DFT results

Experiment gives bulk GaSe (P-6m2) a smallest direct gap of 2.13 eV (10 K, quoted from Cingolani 1988). At the optB86b-vdW level, a freestanding sheet of GaSe (No. 187) (4L) shows a computed E_g^dir of 1.052 eV.
At the PET-MAD-S 1.6 (machine-learned potential) level, an YLaSi(100) slab (No. 139) (8.9 Å thick film) shows a surface energy σ of 0.97 J/m2.